Simulation summary

1. TeAsI (P2_1/m, monoclinic), free-standing 2D crystal, 3 ML: HSE06+D3 calculated smallest direct gap 1.432 eV
2. K2W2O7 (P2_1/c, monoclinic): HSE12s calculated smallest direct gap 4.562 eV
3. B2PAs (I-42d, tetragonal): DFT-PBEsol calculated smallest direct gap 1.260 eV
4. Ba2CdAsBi (100) surface (Cmc2_1, orthorhombic), 9.4 Å thick film: BLYP calculated smallest direct gap 0.324 eV
5. Li6UO6 (10-11) surface (R-3m, rhombohedral), 15.5 Å thick film: DFT-r2SCAN calculated smallest direct gap 2.377 eV
6. Mo2S2SeTe (Cm, monoclinic), free-standing 2D crystal, 2 ML: HSEsol calculated smallest direct gap 1.326 eV
7. KTlO2 (11-20) surface (R-3m, rhombohedral), 3.4 Å thick film: DFT-r2SCAN calculated smallest direct gap 2.218 eV
8. ordered Ga0.5Al0.5N (Pna2_1, orthorhombic): DFT-PBEsol calculated smallest direct gap 2.986 eV
9. MgBe2N2 (10-11) surface (P-3m1, trigonal), 6.8 Å thick film: HISS calculated smallest direct gap 4.205 eV
10. KPdH (Cmcm): DFT-HSE06 calculated smallest direct gap 1.907 eV
11. InGaSe3 (Cc), (010) surface, 17.9 Å film: DFT-PBEsol calculated smallest direct gap 1.065 eV
12. MgPSe3 (R-3), sheet, 2 layers: r2SCAN+D3(BJ) calculated smallest direct gap 2.472 eV
13. Hf2N2O (010) surface (P2_1/m, monoclinic), 3.4 Å thick film: r2SCAN+rVV10 calculated smallest direct gap 2.521 eV
14. La2NBi (P4/nmm), (100) surface, 9.5 Å film: DFT-HSE06 calculated smallest direct gap 0.879 eV
15. BaO6Cl2 (010) surface (Fdd2, orthorhombic), 10.0 Å thick film: DFT-HSE06 calculated smallest direct gap 7.106 eV
16. YAgSSe (100) surface (P2_1, monoclinic), 12.5 Å thick film: N12-SX calculated smallest direct gap 2.485 eV
17. KTaN2 (110) surface (I-42d, tetragonal), 8.2 Å thick film: sX-LDA calculated smallest direct gap 1.457 eV; vs measured: bulk KTaN2 (Pbca): band gap 2.5 eV (powder, diffuse reflectance)
18. Rb2TiBr4I2 (010) surface (C2/m, monoclinic), 11.2 Å thick film: N12-SX calculated smallest direct gap 2.391 eV
19. HgGeSe (100) surface (P2_1/m, monoclinic), 7.9 Å thick film: HISS+SOC calculated smallest direct gap 1.155 eV
20. CdHg2Zn2Se5 (100) surface (Imm2, orthorhombic), 6.2 Å thick film: r2SCAN+rVV10 calculated smallest direct gap 1.126 eV
21. KInSbH (11-20) surface (R3m, rhombohedral), 6.8 Å thick film: HISS calculated smallest direct gap 1.325 eV
22. P (P-3m1, trigonal), free-standing 2D crystal, 2 ML: HSE06+D3(BJ) calculated smallest direct gap 2.566 eV; vs measured: P (black phosphorus, 4 layers, Cmce): optical gap 0.75 eV (few layers, 4 layers, 300 K, photoluminescence)
23. ordered BaSe0.5Te0.5 (Pmmn, orthorhombic): DFT-HSE06 calculated smallest direct gap 2.431 eV
24. NaCaClBr2 (100) surface (Cmcm, orthorhombic), 6.2 Å thick film: r2SCAN+D3(BJ) calculated smallest direct gap 4.390 eV